1. Au2ZnO4 in I41/amd: r2SCAN cell volume per atom 14 A^3/atom
2. KBa5BiZn3Ge5O21 in P21: r2SCAN cell volume per atom 17 A^3/atom
3. NiZrScSi4Te2 in Cmmm: r2SCAN cell volume per atom 19 A^3/atom
4. AlHf4Ta2N8 in I4/mmm: r2SCAN cell volume per atom 11 A^3/atom
5. Ti6Zr3SbO20 in P1: r2SCAN cell volume per atom 11 A^3/atom
6. Nb7C6Sb2 in P-3m1: r2SCAN cell volume per atom 14 A^3/atom
7. CmZrO4 in Fd-3m: r2SCAN cell volume per atom 12 A^3/atom
8. AlIr4Fe5 in Cmmm: r2SCAN cell volume per atom 13 A^3/atom
9. Al4Co7Te2 in P4mm: r2SCAN cell volume per atom 14 A^3/atom
10. WNdLaO6 in I41cd: r2SCAN cell volume per atom 15 A^3/atom
11. Ac4SbAs2N in I-42d: r2SCAN cell volume per atom 32 A^3/atom
12. chalcopyrite lithium aluminum telluride: r2SCAN cell volume per atom 30 A^3/atom
13. zirconium(IV) nitride (Zr3N4) in C2/m, no spin: r2SCAN cell volume per atom 15 A^3/atom [expt.: Zr3N4 (I-43d): volume = 10.94 Å³/atom (diffraction)]
14. TaLi5O5 in C2/m: r2SCAN cell volume per atom 10 A^3/atom
15. Co3Ta2TiSi2P in Imm2: r2SCAN+rVV10 cell volume per atom 14 A^3/atom
16. MgHgO2 in R-3m: r2SCAN+rVV10 cell volume per atom 13 A^3/atom
17. PbCu4Pt8 in I4/mmm: r2SCAN cell volume per atom 15 A^3/atom
18. AlZr2Sc in P4/mmm: r2SCAN cell volume per atom 21 A^3/atom
19. Sr5Rh6Ga6 in Im-3m: r2SCAN cell volume per atom 21 A^3/atom
20. Pt9Rh3Y4 in Pm-3m: r2SCAN cell volume per atom 17 A^3/atom
21. Ba4Al6O14 in Cmc21: r2SCAN cell volume per atom 17 A^3/atom
22. PtRb2P2 in Cmcm: r2SCAN+rVV10 cell volume per atom 28 A^3/atom
23. Sn2HfGeO8 in I-42m: r2SCAN cell volume per atom 11 A^3/atom
24. Ga16La8O35S in Cm: r2SCANh cell volume per atom 13 A^3/atom
25. Pt3Te2 in R-3m: r2SCAN+rVV10 cell volume per atom 22 A^3/atom
26. lithium bismuthate (LiBiO3) in R-3: r2SCAN+rVV10 cell volume per atom 12 A^3/atom
27. W8OsSi18 in I4/mmm: r2SCAN cell volume per atom 13 A^3/atom
28. MgScReN4 in P4122: r2SCAN cell volume per atom 12 A^3/atom
29. HfTa2VPbB4 in Immm: r2SCAN cell volume per atom 13 A^3/atom
30. TaTiAgSrO6 in P21, no spin: r2SCAN cell volume per atom 12 A^3/atom
31. NbInF8 in P-1: optB86b-vdW cell volume per atom 17 A^3/atom
32. PtCs2Te2 in Cmmm: r2SCAN+rVV10 cell volume per atom 38 A^3/atom